Computed values

Task: estimate the DFT (PBE) result for alpha-zinc phosphide (under biaxial strain of +1.6% in the (001) plane).
Answer: out-of-plane strain normal to (001) -1.627 %

Task: estimate the r2SCAN meta-GGA result for BaSrHf2O6 [Imm2] (under 5 GPa pressure).
Answer: lattice parameter along the a axis 5.797 angstrom, b lattice parameter 8.159 angstrom, c-axis lattice parameter 5.816 angstrom, ρ_calc 8.185 g/cm3, average nearest-neighbor distance 2.171 angstrom and d_min(Ba–first shell) 2.649 angstrom

Task: estimate the WC result for CoAg2Cu5 [P3m1].
Answer: calculated bandgap energy 0.00 eV

Q: What does DFT (PBE) give for HfSiC2 [R3m] (+2.25% biaxial strain in (0001), no Poisson relaxation)?
A: The energy difference ΔE with respect to the unstrained lattice is 14.75 meV/atom and the avg. in-plane stress (+ = tension) is 7.569 GPa.

Task: estimate the AM05 result for Ca4Nb2O9 [P-3m1] (constrained to the Sr4Nb2O9 lattice).
Answer: calculated bandgap energy 2.96 eV

Task: estimate the r2SCAN meta-GGA result for Li2VCrO4 [C2/m] (ε_[001] = +3%, uniaxial).
Answer: magnetic moment 0.00 μB per atom

Task: estimate the PET-MAD-S 1.6 (machine-learned potential) result for VNbCP [P-6m2] (under biaxial strain of -2.4% in the (10-10) plane).
Answer: energy difference ΔE with respect to the unstrained lattice 20.68 meV/atom and avg. in-plane stress (+ = tension) -11.34 GPa

Task: estimate the DFT (PBE) result for SnHf3O8 [C2/m] (constrained to the SnGe3O8 lattice).
Answer: average nearest-neighbor distance 1.993 angstrom and mean distance between the hafnium site and the 6 closest atoms 2.002 angstrom

Q: What does r2SCAN meta-GGA give for CdHgSTe [Pmm2]?
A: The formation energy is -0.40 eV/atom.

Task: estimate the PBE+D3(BJ) result for Hf5S7Se3 [P3m1].
Answer: formation energy -1.58 eV/atom

Experimentally, TiZrO4 (orthorhombic, Pbcn) at ambient pressure has a density of 5.15 g/cm³ (theoretical density from unit cell).
Q: What does r2SCAN meta-GGA give for TiZrO4 [R-3m] (under 10 GPa pressure)?
A: The lattice parameter along the a axis is 3.491 angstrom, the c-axis lattice parameter is 33.36 angstrom, the ρ_calc is 5.746 g/cm3 and the average nearest-neighbor distance is 2.058 angstrom.

Task: estimate the DFT (PBE) result for La2Ni2I [P-6m2] (under biaxial strain of -0.75% in the (11-20) plane).
Answer: mean atomic volume 26.5 Å^3/atom

Experimentally, SiC (3C, F-43m) at ambient pressure has a band gap of 2.23 eV.
Task: estimate the LAK result for 3C-SiC [F-43m] (at 10 GPa).
Answer: calculated bandgap energy 2.14 eV

Task: estimate the DFT (PBEsol) result for Re2Co4TlGa [R-3m] (remark: not the ground state; doubtful: it includes the strain energy of another functional's geometry).
Answer: formation energy 0.34 eV/atom

Task: estimate the DFT (PBE) result for Pb3ZrTi2O9 [Pm] (under biaxial strain of -0.8% in the (010) plane).
Answer: lattice parameter along the a axis 6.034 angstrom, b lattice parameter 3.972 angstrom, c-axis lattice parameter 9.044 angstrom, ρ_calc 7.410 g/cm3, average nearest-neighbor distance 2.020 angstrom and d_min(O–first shell) 1.747 angstrom

Experimentally, MgF2 (rutile, P42/mnm) has a highest zone-centre phonon of 511.2 cm⁻¹ (single crystal, 300 K, Raman spectroscopy).
Q: What does PBE+D3(BJ) give for MgF2 [P-3m1] (remark: without LO-TO splitting)?
A: The highest optical phonon frequency at Γ is 400 cm-1.